Simulation summary

compound & space group & system & theory & computed energy band gap [eV] & experiment \\
\hline
CSi3O8 & P3 & - & HSE06 & 7.6 & - \\
Ag2PbO2 & C2/c & - & PBE0@PBE & 3.2 & - \\
TlGeI3 & P21/m & - & LDA & 1.8 & - \\
GaAlN2 & P3m1 & under biaxial strain of +2% in the (0001) plane, other dimensions fixed & HSE06@PBE & 3.6 & - \\
K3NaTe2O6 & P-3 & -2.4% biaxial strain in the (0001) plane & PBEsol & 3.5 & - \\
Al3PAs2 & I-4m2 & - & HSE06 & 2.2 & - \\
MgInSe2I & P2/m & - & GW (G0W0@PBE) & 1.3 & - \\
Al5P3As2 & I-4m2 & -1.5% biaxial strain in the (110) plane & rSCAN & 1.6 & - \\
TaRuIrCo & Pmmm & +1.6% uniaxial strain along [100], other dimensions held & PBEsol & 0.0 & - \\
Bi3SbSeTe5 & Cm & - & HSE06 & 0.4 & - \\
InGa2P3 & P3m1 & -3.6% equibiaxial strain in (11-20) & RPBE & 0.9 & - \\
NbW2Mo & Cmm2 & -3% equibiaxial strain in (010) & LDA (VWN) & 0.0 & - \\
Nb4CN3 & R-3m & shear strain of +3% between the [0001] and [1-100] directions & PBEsol & 0.0 & - \\
MnFeCoGa & F-43m & - & PBE & 0.0 & - \\
cubic CsO4Cl & - & under biaxial strain of +2.4% in the (001) plane, other dimensions fixed & PBE & 5.2 & - \\
GaAl2N3 & Immm & +0.8% uniaxial strain along [100] & HSE06@PBE & 4.0 & GaAl2N3 (alloy, P63mc): band gap = 4.87 eV (film, optical transmittance and reflectance) \\
Zr2GeSiO8 & I-4 & - & PBE & 4.0 & - \\
HfNbO4 & I41md & - & optB86b-vdW & 0.0 & - \\
CuTe & P63/mmc & at 2.5 GPa & PBEsol & 0.0 & - \\
Ca2LaCP & P4mm & - & PBEsol+D3(BJ) & 0.0 & - \\
Sr3HfTi2O9 & P4/mmm & under biaxial strain of +2% in the (001) plane, other dimensions fixed & HSEsol & 3.0 & - \\
Sr2HfSnO6 & I4/m & - & WC & 3.9 & - \\
InGa3Al2P6 & Pm & under uniaxial strain of +1.5% in the [010] direction & r²SCAN & 1.8 & - \\
Ga2SeS & P-6m2 & - & PBE+D3 & 0.9 & - \\